crystal & space group & system & functional & result & experimental value \\
\hline
C2 Ge1 Si1 & P-6m2, No. 187 & +1.5% biaxial strain in the (0001) plane & PBE+D3(BJ) & lattice parameter a 3.208 Å; c lattice constant 6.697 Å; D$_{calc}$ 3.470 g cm⁻³; avg. NN distance r$_{NN}$ 1.852 Å; d$_{min}$(Ge–first shell) 1.852 Å; longest center-to-vertex distance in the Ge coordination polyhedron 1.852 Å & - \\
Al2 As3 Ga4 N3 & P3m1, No. 156 & -3% biaxial strain in the (0001) plane & r²SCAN & lattice parameter a 3.491 Å; c lattice constant 17.85 Å; D$_{calc}$ 5.287 g cm⁻³; avg. NN distance r$_{NN}$ 2.087 Å; d$_{min}$(Ga–first shell) 1.952 Å; longest center-to-vertex distance in the Ga coordination polyhedron 2.398 Å & - \\
Co2 Si10 Sr11 & C2/m, No. 12 & - & PBE & maximum spin magnetic moment on a single atom 0.000 μ_B & - \\
thortveitite-type indium germanate & C2/m, No. 12 & -1.2% uniaxial strain along [001] & PBEsol & atomic volume 13.0 Å³/atom & unstrained In2Ge2O7 (C2/m): volume = 12.73 Å³/atom (300 K, diffraction) \\
Mo1 O9 Te2 & P-3m1, No. 164 & - & PBE & lattice parameter a 5.390 Å; c lattice constant 6.597 Å; D$_{calc}$ 4.953 g cm⁻³; avg. NN distance r$_{NN}$ 1.901 Å; d$_{min}$(O–first shell) 1.898 Å; longest center-to-vertex distance in the O coordination polyhedron 1.912 Å & - \\
Ru & Fm-3m & - & PBE & density of states within about 0.2 eV of the Fermi energy 1.058 states/eV per atom; ⟨v$_F$⟩ 6.927 10⁵ m/s & - \\
GaAlSb2 & Cm & - & PBE & atomic volume 30.1 Å³/atom & - \\
LuScO3 & R3m & - & PBEsol & lattice parameter a 3.475 Å; c lattice constant 18.34 Å; D$_{calc}$ 6.958 g cm⁻³; avg. NN distance r$_{NN}$ 2.070 Å; d$_{min}$(O–first shell) 2.015 Å; longest center-to-vertex distance in the O coordination polyhedron 2.299 Å & - \\